Simulation summary

[HSE06+D3] boron carbide (B₄C) [Cm]: cell parameter a = 8.679 Å, lattice parameter b = 5.548 Å, c-axis lattice parameter = 4.999 Å, lattice angle β = 118.75 deg
[r2SCAN+rVV10] NiPS3 [C2/m]: cell parameter a = 5.806 Å, lattice parameter b = 10.053 Å, c-axis lattice parameter = 6.628 Å, lattice angle β = 106.88 deg; vs lab value: a = 5.815, b = 10.087, c = 6.627 Å (monoclinic layered, powder XRD, on the paper's own axes)
[PBEsol] molybdenum tribromide (MoBr₃) [Pmmn]: cell parameter a = 5.991 Å, lattice parameter b = 11.716 Å, c-axis lattice parameter = 6.793 Å; vs lab value: a = 6.06, b = 11.423, c = 6.595 Å (diffraction, on the paper's own axes)
[PBE+D3] D024 Pd₃Zr [P6₃/mmc]: cell parameter a = 5.614 Å, c-axis lattice parameter = 9.226 Å; vs lab value: a = 5.61 Å (hP16)
[AM05] Fe3C-type Pd₃Si: cell parameter a = 5.731 Å, lattice parameter b = 7.532 Å, c-axis lattice parameter = 5.240 Å; vs lab value: a = 5.735, b = 7.555, c = 5.26 Å (diffraction, on the paper's own axes)
[r²SCAN] Be2SiO4 [R-3]: cell parameter a = 12.465 Å, c-axis lattice parameter = 8.241 Å; vs lab value: a = 12.472, c = 8.253 Å
[vdW-DF2] B2 RuZr [Pm-3m]: cell parameter a = 3.340 Å; vs lab value: a = 3.253 Å (diffraction)
[RPBE] chalcopyrite silver indium selenide [I-42d]: cell parameter a = 6.300 Å, c-axis lattice parameter = 12.208 Å; vs lab value: a = 6.102, c = 11.69 Å (chalcopyrite, 298 K)
[vdW-DF-cx] Mn₂Al₃Si₃O₁₄H₃ [P2₁/m]: cell parameter a = 8.657 Å, lattice parameter b = 5.764 Å, c-axis lattice parameter = 9.673 Å, lattice angle β = 109.09 deg
[revPBE] ErPdSb [F-43m]: cell parameter a = 6.605 Å; vs lab value: a = 6.472 Å (single crystal, single-crystal X-ray diffraction)
[vdW-DF2] β-cadmium tellurite [Pnma]: cell parameter a = 7.787 Å, lattice parameter b = 14.958 Å, c-axis lattice parameter = 11.439 Å; vs lab value: a = 7.458, b = 14.522, c = 11.046 Å (293 K, diffraction, on the paper's own axes)
[rVV10] lanthanum copper oxytelluride (LaCuOTe) [P4/nmm]: cell parameter a = 4.218 Å, c-axis lattice parameter = 9.488 Å; vs lab value: a = 4.178 Å (single crystal, 153 K, single-crystal X-ray diffraction)
[HSE06] AlNbNi₂ [Fm-3m]: cell parameter a = 5.938 Å; vs lab value: a = 5.97 Å
[SCAN] In₂SrAs₂ [P6₃/mmc]: cell parameter a = 4.247 Å, c-axis lattice parameter = 18.081 Å; vs lab value: a = 4.222, c = 18.11 Å (hexagonal EuIn2P2 type, single crystal, 200 K, single-crystal X-ray diffraction)
[HSE06+D3] B32 InLi: cell parameter a = 6.636 Å; vs lab value: a = 6.793 Å (NaTl type, 300 K)
[PBE] SmK₃As₂S₈ [C2/c]: cell parameter a = 10.562 Å, lattice parameter b = 19.460 Å, c-axis lattice parameter = 9.117 Å, lattice angle β = 117.89 deg